Simulation summary

CdGa2GeO6 (space group P-3m1)
functional: HSE06+D3(BJ)
calculated smallest direct gap: 0.800 eV

NaCdP (space group F-43m)
functional: HSE06
calculated smallest direct gap: 0.889 eV

cubic spinel cadmium indium oxide
functional: HSE03
calculated smallest direct gap: 2.378 eV

LiTiNO (space group Pmmn)
functional: HSE06
calculated smallest direct gap: 2.256 eV

SiSn (space group P-6m2)
functional: MS2
calculated smallest direct gap: 0.587 eV

W4SeTe7 (space group Cm), +1.6% uniaxial strain along [001], other dimensions held
functional: DD-RSH-CAM
calculated smallest direct gap: 1.118 eV

AgZnVO4 (silver zinc vanadium oxide) (space group I-4)
functional: r²SCAN+rVV10
calculated smallest direct gap: 2.547 eV

beta′-MoO3 (space group P21/c), +2.25% shear strain between [010] and [001]
functional: HSE06
calculated smallest direct gap: 2.851 eV
lab value: MoO3 (orthorhombic alpha-MoO3, Pnma): smallest direct gap 3.2 eV (nanostructure, diffuse reflectance spectroscopy)

MgCd2S2Se (space group Imm2)
functional: LDA
calculated smallest direct gap: 1.337 eV

InGaSSe (space group P63mc), +1.5% shear strain between [1-100] and [0001]
functional: HISS
calculated smallest direct gap: 2.014 eV

AlN (aluminium nitride) (space group P42/mnm), +1.5% uniaxial strain along [110]
functional: HSE06
calculated smallest direct gap: 5.194 eV
lab value: AlN (F-43m): smallest direct gap 5.93 eV (film, spectroscopic ellipsometry)

MgZn2O3 (magnesium zinc oxide) (space group Imm2)
functional: LDA
calculated smallest direct gap: 1.446 eV
lab value: MgZn2O3 (alloy, P63mc): band gap 3.99 eV (film, optical transmission)